With B3LYP, we obtain for rocksalt TiN (remark: the same as without the splitting, since it is a metal in B3LYP) a highest vibrational frequency at Γ including longitudinal-transverse optical splitting of 509 cm-1.

With revPBE, we obtain for rhombohedral In(OH)3 (R-3, rhombohedral) a formation enthalpy of -1.1 eV atom⁻¹. When In(OH)3 (Im-3) is measured, the formation enthalpy is -895 kJ/mol (298 K).

With LC-ωPBE, we obtain for rhombohedral NaLuS2 (R-3m, rhombohedral) (on the r2SCAN structure) a calculated Eg (direct) of 9.42 eV.

With BLYP, we obtain for kagome-staircase Ni3V2O8 a net magnetic moment μ of 0.2 μB/atom.

With BEEF-vdW, we obtain for cubic Ca3Cr2Si3O12 (Ia-3d, cubic) (remark: in its own antiferromagnetic order) a net magnetic moment μ of 0.0 μB/atom.

Calculations on orthorhombic Mn3B4 (Immm, orthorhombic) with B3LYP yield a net magnetic moment μ of 1.1 μB/atom.

Calculations on monoclinic Tl3CuNb2Se12 (P2_1/c, monoclinic) with HSEsol yield a calculated VBM–CBM gap of 1.6 eV.

Calculations on monoclinic LiSrBO3 (P2_1/c, monoclinic) (on the r2SCAN structure) with PBE0 yield a calculated VBM–CBM gap of 7.0 eV. In experiments on LiSrBO3 (P21/c), the optical gap is 5.81 eV (powder, sol-gel phosphor host, Gd-doped samples studied, diffuse reflectance).

With vdW-DF-cx, we obtain for dhcp La a local spin moment on La of 0.00 μB.

With revPBE+D3, we obtain for cubic Laves phase GdAl2 an isotropic shear modulus of 73.2 GPa, an effective isotropic Young modulus Y of 170 GPa, an effective isotropic Poisson ratio of 0.164, an elastic constant C11 of 186 GPa, an elastic constant C12 of 33.6 GPa and an elastic constant C13 of 33.6 GPa. Experiment gives GdAl2 (Fd-3m) a C11 of 169.3 GPa (4 K, measured elastic constants) and a C12 of 34.92 GPa (4 K, measured elastic constants).

Calculations on CoF2 (P42/mnm) with r2SCAN+D3 (remark: D3 may have made this false; in its own antiferromagnetic order) yield a net magnetic moment μ of 0.0 μB/atom.

Calculations on CsErZnTe3 (Cmcm) with r2SCANh yield a unit-cell parameter a of 4.391 Å, a b lattice parameter of 17.089 Å and a cell parameter along the c axis of 11.619 Å. Measurements on it find a = 4.36, b = 16.706, c = 11.534 Å (153 K, diffraction, on the paper's own axes).

Calculations on orthorhombic Cs2MgSn3Se8 (P2_12_12_1, orthorhombic) with rev-vdW-DF2 yield a unit-cell parameter a of 7.932 Å, a b lattice parameter of 12.628 Å and a cell parameter along the c axis of 18.621 Å. When Cs2MgSn3Se8 (P212121) is measured, a = 7.905, b = 12.766, c = 18.474 Å (293 K, diffraction, on the paper's own axes).

Calculations on greenockite (CdS) with r2SCAN+D3 (remark: the highest of several in any direction) yield a LO phonon frequency at Γ of 300 cm-1. Experiment gives it a zone-centre LO phonon of 306 cm⁻¹ (wurtzite, A1).

Calculations on orthorhombic YTe3 (Cmcm, orthorhombic) with r2SCANh yield a unit-cell parameter a of 4.312 Å, a b lattice parameter of 26.203 Å and a cell parameter along the c axis of 4.335 Å.

Calculations on cubic LiH (Fm-3m, cubic) with r2SCAN yield a unit-cell parameter a of 4.012 Å. Experimentally, LiH (Fm-3m) has a = 4.085 Å (rock salt, X-ray diffraction).